Q: What does DFT-PBE give for monoclinic Ga2AlP3 (Cm)?
A: The theoretical Eg is 1.45 eV.

Task: estimate the RPBE result for trigonal Al2PAs (P3m1) (+2% uniaxial strain along [0001]).
Answer: theoretical Eg 1.35 eV

Q: What does B3LYP give for orthorhombic Ba2ScTaO6 (Pmm2) (-2% biaxial strain in the (010) plane)?
A: The theoretical Eg is 2.70 eV.
Measurements on unstrained Ba2ScTaO6 (Fm-3m) find a band gap of 4.66 eV (powder, diffuse reflectance).

Q: What does DFT-PBEsol give for tetragonal PtSb2 (platinum diantimonide) (I4/mmm)?
A: The theoretical Eg is 0.00 eV.
As measured, PtSb2 (pyrite, Pa-3) has a band gap of 0.11 eV.

Q: What does HSE06@PBE give for monoclinic Al2AsSb (Cm) (Cm order with 50% unlike pairs)?
A: The theoretical Eg is 1.06 eV.

Q: What does GW (G₀W₀@PBE) give for MgO (magnesium oxide)?
A: The theoretical Eg is 7.36 eV.
When it is measured, the band gap is 7.8 eV (rock-salt, approximate).

Task: estimate the PBE0@PBE result for rocksalt sodium bromide (at 6 GPa).
Answer: theoretical Eg 6.76 eV
When NaBr (Fm-3m) at ambient pressure is measured, the band gap is 7.1 eV.

Q: What does PBE+D3(BJ) give for monoclinic W3MoS4Se4 (Pm) (-0.75% uniaxial strain along [010])?
A: The theoretical Eg is 0.75 eV.

Q: What does DFT (r2SCAN) give for trigonal ZrHfCl6 (P-31m) (remark: doubtful: the gap is so narrow that the bands may be crossed or inverted)?
A: The theoretical Eg is 0.13 eV.

Task: estimate the rev-vdW-DF2 result for Ni2GeSi (Pmc21) (+2.4% biaxial strain in the (001) plane).
Answer: theoretical Eg 0.00 eV

Q: What does WC give for rhombohedral GaP (gallium phosphide) (R-3m)?
A: The theoretical Eg is 0.67 eV.
Experiment gives GaP (zinc blende, F-43m) a band gap of 2.26 eV (indirect).

Task: estimate the WC result for ilmenite-type magnesium metastannate.
Answer: theoretical Eg 2.50 eV
As measured, MgSnO3 (phase not stated) has an optical gap of 3.38 eV (film, direct allowed, spray-deposited from 1:1 Mg:Sn solution, annealed at 500 C, Tauc plot).

Task: estimate the DFT-PBE result for TiMo2B6 (R-3m).
Answer: theoretical Eg 0.00 eV

Q: What does PBE0@PBE give for monoclinic Sn3S2Se4 (C2/m) (+1.5% biaxial strain in the (100) plane, other dimensions held)?
A: The theoretical Eg is 1.88 eV.

Q: What does r2SCAN+D4 give for trigonal MgBr2 (magnesium bromide) (P-3m1) (on the lattice of MgCl2)?
A: The theoretical Eg is 5.77 eV.

Task: estimate the DFT (LDA) result for CdSc2SnO6 (P-6m2) (at 6 GPa).
Answer: theoretical Eg 0.00 eV

Q: What does DFT (LDA) give for trigonal Pb3S2Se (P-3m1) (-0.8% biaxial strain in the (0001) plane)?
A: The theoretical Eg is 0.00 eV.

Task: estimate the HSE06@PBE result for trigonal Sn4GeSiO8 (P3m1).
Answer: theoretical Eg 2.12 eV

Q: What does LDA (VWN) give for hexagonal NbCo6Ge4Si2 (P-6m2)?
A: The theoretical Eg is 0.00 eV.

Task: estimate the hybrid DFT (HSE06) result for tetragonal TaNbTe8 (P422).
Answer: theoretical Eg 0.00 eV

Task: estimate the DFT-PBEsol result for monoclinic Pt3Ni4 (C2/m) (spins alternating (010) planes).
Answer: theoretical Eg 0.00 eV

Q: What does HSE06+D3(BJ) give for Li2AuAs (Fm-3m)?
A: The theoretical Eg is 0.00 eV.

Q: What does GW (G₀W₀@PBE) give for rocksalt rubidium bromide (+2% biaxial strain in the (001) plane, other dimensions held)?
A: The theoretical Eg is 6.67 eV.
In the lab, unstrained RbBr (rocksalt, Fm-3m) shows a band gap of 7.4 eV.

Task: estimate the revPBE result for orthorhombic ZrTa2C3 (Immm).
Answer: theoretical Eg 0.00 eV